Computed values

* MgNSbSi in P3m1: SevenNet-0+D3(BJ) (machine-learned potential) (remark: doubtful: it relaxed to a cell whose proportions differ from the given one's by over 8%) elastic constant C44 11.77 GPa
* GeSi5 in P3m1: GFN1-xTB (tight binding) elastic constant C44 39.33 GPa
* V4NbC5 in I4/mmm: PET-OMat-S (machine-learned potential) elastic constant C44 164.4 GPa
* As2Ga3Sb in I-4m2: PET-OMat-S (machine-learned potential) elastic constant C44 42.92 GPa, isotropic Poisson ratio (VRH) 0.241, theoretical Vickers hardness (Hv, empirical model) 5.018 GPa, polycrystalline longitudinal elastic wave velocity vl 4.349 km/s, polycrystalline shear wave velocity 2.540 km/s, Debye temperature (elastic) 283.7 K
* CdTi2SiO6 in P-3m1: PET-OMat-S (machine-learned potential) elastic constant C44 65.96 GPa
* Ca2H6Pb in P-3m1: SevenNet-0 (machine-learned potential) elastic constant C44 23.65 GPa
* O2Sn in R32: PET-OMat-S (machine-learned potential) elastic constant C44 11.70 GPa, isotropic Poisson ratio (VRH) 0.339, polycrystalline longitudinal elastic wave velocity vl 3.410 km/s, polycrystalline shear wave velocity 1.685 km/s, Debye temperature (elastic) 188.6 K [experiment: O2Sn (P42/mnm): Poisson's ratio 0.29 (single crystal, Voigt-Reuss-Hill average of ultrasonic elastic constants), Debye temperature 570 K; O2Sn (rutile, P42/mnm): longitudinal speed of sound 7.062 km/s (298 K, Hill average from single-crystal constants, ultrasonic pulse), transverse speed of sound 3.75 km/s (polycrystal)]
* WAg3 in I4/mmm: SevenNet-l3i5 (machine-learned potential) elastic constant C44 61.14 GPa, isotropic Poisson ratio (VRH) 0.373, polycrystalline longitudinal elastic wave velocity vl 3.884 km/s, polycrystalline shear wave velocity 1.749 km/s, Debye temperature (elastic) 226.4 K
* CSi3 in P3m1: GFN1-xTB (tight binding) elastic constant C44 50.80 GPa
* ScZnSi in P-6m2: PET-OMat-S (machine-learned potential) elastic constant C44 69.95 GPa, ω_max(Γ) of the simulation cell 360.2 cm^-1, isotropic Poisson ratio (VRH) 0.252, polycrystalline longitudinal elastic wave velocity vl 5.470 km/s, polycrystalline shear wave velocity 3.149 km/s, Debye temperature (elastic) 405.3 K
* N2SiZn in R3m: MACE-MPA-0+D3(BJ) (machine-learned potential) elastic constant C44 68.68 GPa
* WNbC in P3m1: PET-OMat-S (machine-learned potential) elastic constant C44 101.3 GPa, isotropic Poisson ratio (VRH) 0.293, polycrystalline longitudinal elastic wave velocity vl 5.884 km/s, polycrystalline shear wave velocity 3.185 km/s, Debye temperature (elastic) 445.1 K
* AlW in P4/mmm, in the TiAl lattice: PBE elastic constant C44 86.01 GPa
* wurtzite InSb: PBE (remark: doubtful) elastic constant C44 15.60 GPa, isotropic Poisson ratio (VRH) 0.288, theoretical Vickers hardness (Hv, empirical model) 2.829 GPa, polycrystalline longitudinal elastic wave velocity vl 3.398 km/s, polycrystalline shear wave velocity 1.855 km/s, Debye temperature (elastic) 186.4 K [experiment: InSb (F-43m): longitudinal speed of sound 3.8 km/s, transverse speed of sound 1.91 km/s (293 K), Debye temperature 207 K; InSb (sphalerite, F-43m): Poisson's ratio 0.27; InSb (zincblende, F-43m): Knoop hardness 223 kgf/mm², or 2.19 GPa (300 K)]
* GaN6Sc2Y3 in P3m1: PET-OMat-S (machine-learned potential) elastic constant C44 77.83 GPa, isotropic Poisson ratio (VRH) 0.293, polycrystalline longitudinal elastic wave velocity vl 7.085 km/s, polycrystalline shear wave velocity 3.832 km/s, Debye temperature (elastic) 544.2 K
* SiSn in P63mc: LDA elastic constant C44 31.68 GPa, isotropic Poisson ratio (VRH) 0.249, theoretical Vickers hardness (Hv, empirical model) 5.980 GPa, polycrystalline longitudinal elastic wave velocity vl 5.045 km/s, polycrystalline shear wave velocity 2.917 km/s, Debye temperature (elastic) 324.6 K
* Fe3GaO6 in R3: MACE-MPA-0 (machine-learned potential) elastic constant C44 56.61 GPa, isotropic Poisson ratio (VRH) 0.322, polycrystalline longitudinal elastic wave velocity vl 6.731 km/s, polycrystalline shear wave velocity 3.451 km/s, Debye temperature (elastic) 523.7 K
* BaCaO6Sn2 in P4/mmm: SevenNet-l3i5 (machine-learned potential) elastic constant C44 68.00 GPa, isotropic Poisson ratio (VRH) 0.262, polycrystalline longitudinal elastic wave velocity vl 6.453 km/s, polycrystalline shear wave velocity 3.664 km/s, Debye temperature (elastic) 502.5 K
* Co2Mn3Ni in P4/mmm: SevenNet-l3i5 (machine-learned potential) elastic constant C44 121.0 GPa
* CuGaO2 in R3m: SevenNet-0 (machine-learned potential) elastic constant C44 17.06 GPa
* C5GeSi5Sn in P3m1: SevenNet-l3i5 (machine-learned potential) elastic constant C44 62.97 GPa, isotropic Poisson ratio (VRH) 0.299, theoretical Vickers hardness (Hv, empirical model) 11.40 GPa, polycrystalline longitudinal elastic wave velocity vl 7.879 km/s, polycrystalline shear wave velocity 4.219 km/s, Debye temperature (elastic) 600.0 K
* Hf4N7Zr3 in R-3m: PET-OMAD-S (machine-learned potential) elastic constant C44 194.3 GPa, isotropic Poisson ratio (VRH) 0.259, polycrystalline longitudinal elastic wave velocity vl 6.348 km/s, polycrystalline shear wave velocity 3.620 km/s, Debye temperature (elastic) 530.0 K
* CGePb2 in P-4m2: PET-OMat-S (machine-learned potential) elastic constant C44 29.39 GPa, isotropic Poisson ratio (VRH) 0.346, polycrystalline longitudinal elastic wave velocity vl 3.121 km/s, polycrystalline shear wave velocity 1.513 km/s, Debye temperature (elastic) 170.8 K
* Al2Ru in I4/mmm: PET-OMat-S (machine-learned potential) elastic constant C44 154.5 GPa, isotropic Poisson ratio (VRH) 0.235, polycrystalline longitudinal elastic wave velocity vl 7.123 km/s, polycrystalline shear wave velocity 4.192 km/s, Debye temperature (elastic) 573.7 K [experiment: Al2Ru (orthorhombic TiSi2 type, Fddd): Debye temperature 520 K (ceramic, from elastic constants, ultrasonic pulse echo)]
* In4SSe2Te in P3m1: PET-OMat-S+D3(BJ) (machine-learned potential) elastic constant C44 8.32 GPa, isotropic Poisson ratio (VRH) 0.295
* Bi2FeO6Y in R3: PET-OMat-S (machine-learned potential) elastic constant C44 35.16 GPa, isotropic Poisson ratio (VRH) 0.334, polycrystalline longitudinal elastic wave velocity vl 4.259 km/s, polycrystalline shear wave velocity 2.128 km/s, Debye temperature (elastic) 291.6 K
* CuInSe2 in P-4m2, at 2 GPa: LDA (remark: doubtful: the k-mesh, or the interpolation on it, may be too coarse) elastic constant C44 30.80 GPa, isotropic Poisson ratio (VRH) 0.372, polycrystalline longitudinal elastic wave velocity vl 4.205 km/s, polycrystalline shear wave velocity 1.897 km/s, Debye temperature (elastic) 224.0 K [experiment: CuInSe2 (I-42d) at ambient pressure: Poisson's ratio 0.35 (polycrystal, 295 K, from pulse-echo speeds of sound); CuInSe2 (chalcopyrite, I-42d) at ambient pressure: Debye temperature 222 K (calorimetric, 0 K value, low-temperature specific heat); CuInSe2 (diamond-like, I-42d) at ambient pressure: longitudinal speed of sound 3.77 km/s (literature experiment), transverse speed of sound 2.1 km/s (literature experiment)]
* Bi2GeIn2Te7 in P-3m1: rVV10 elastic constant C44 11.50 GPa
* AlGa3InP5 in R3m: PET-OMat-S (machine-learned potential) elastic constant C44 38.79 GPa, isotropic Poisson ratio (VRH) 0.250, theoretical Vickers hardness (Hv, empirical model) 6.578 GPa, polycrystalline longitudinal elastic wave velocity vl 5.841 km/s, polycrystalline shear wave velocity 3.373 km/s, Debye temperature (elastic) 398.2 K
* Hf4N5Zr in I4/mmm: PET-OMat-S (machine-learned potential) elastic constant C44 103.1 GPa, isotropic Poisson ratio (VRH) 0.274, polycrystalline longitudinal elastic wave velocity vl 5.898 km/s, polycrystalline shear wave velocity 3.289 km/s, Debye temperature (elastic) 479.7 K
* AlIn2N3 in P3m1: PET-OMat-S (machine-learned potential) elastic constant C44 54.85 GPa, isotropic Poisson ratio (VRH) 0.292, theoretical Vickers hardness (Hv, empirical model) 9.917 GPa, polycrystalline longitudinal elastic wave velocity vl 6.202 km/s, polycrystalline shear wave velocity 3.359 km/s, Debye temperature (elastic) 460.9 K
* fcc Ag: PBE elastic constant C44 43.53 GPa, isotropic Poisson ratio (VRH) 0.361, polycrystalline longitudinal elastic wave velocity vl 3.602 km/s, polycrystalline shear wave velocity 1.681 km/s, Debye temperature (elastic) 215.9 K [experiment: C44 46 GPa (cubic, single crystal, 298 K), Poisson's ratio 0.38 (bulk), longitudinal speed of sound 3640 m/s, transverse speed of sound 1.59 km/s (293 K, isotropic solid), Debye temperature 220 K (fcc)]